Simulation summary

When CuGeMgO6Sn (R3) is calculated with PBEsol, the D(E) averaged from about 0.2 eV below to about 0.2 eV above EF is 0.406 states/eV per atom, the spin polarization around the Fermi energy is -99.95 % and the maximum local spin moment is 0.619 μ_B.

When Cd2CsF6Rb (Fm-3m) (+2% axial strain along [111] at fixed cross-section) is calculated with PET-OMat-S (machine-learned potential), the total energy per atom referenced to zero strain is 1.763 meV atom⁻¹ and the uniaxial stress σ (positive in tension) is 1.501 GPa.

We ran PBEsol on corundum-type indium sulphide (remark: without LO-TO splitting) and found that its highest phonon wavenumber at q = 0 (without LO–TO splitting) is 334 cm^-1. When In2S3 (tetragonal defect spinel, I41/amd) is measured, the highest zone-centre phonon is 367 cm⁻¹ (Raman scattering).

When As3BGaIn (P3m1) is calculated with SevenNet-l3i5 (machine-learned potential), the bulk modulus B0 is 57 GPa.

We ran LDA on CHfN6Zr6 (Cm) (-1.5% biaxial strain parallel to (100)) and found that its maximum distance from Hf to its first-shell neighbors is 2.248 Å and its out-of-plane strain normal to (100) is 0.870 %.

When NiWO4 (nickel(II) tungstate) (Cmmm) (alternating spin-up and spin-down (110) planes) is calculated with optB88-vdW, the maximum local spin moment is 1.284 μ_B and the energy with respect to the ferromagnetically initialized state is -42.38 meV per Ni atom. As measured, NiWO4 (P2/c) has an ordered moment of 2.25 μB (single crystal, for Ni, single-crystal neutron diffraction).

We ran PBE+rVV10L on Mo4N6RuZr (P3m1) and found that its D(E) averaged from about 0.4 eV below to about 0.4 eV above EF is 0.549 states/eV per atom.

When AlBi2O6Ti (P4/mmm) is calculated with SevenNet-l3i5 (machine-learned potential), the E_f is -1.98 eV per atom.

When As4Ga8NP3 (R3m) (+1.5% (0001) biaxial strain, out-of-plane dimension fixed) is calculated with HSE06, the calculated band gap is 0.00 eV.

We ran PBE+D3(BJ) on Mo3ReS8 (Pmm2) (+3% axial strain along [100] at fixed cross-section) and found that its total energy per atom referenced to zero strain is 7.740 meV atom⁻¹ and its uniaxial stress σ (positive in tension) is 4.556 GPa.

When Ge4Si7Sn (Cm) (+1.5% [010] uniaxial strain) is calculated with PET-MAD-S 1.6 (machine-learned potential), the atomic volume is 22.2 Å³ per atom.

When O6Si2Ti (C2) (+1.6% [010] uniaxial strain) is calculated with rigid-ion Morse (force field), the total energy per atom referenced to zero strain is 0.642 meV atom⁻¹ and the uniaxial stress σ (positive in tension) is 0.900 GPa.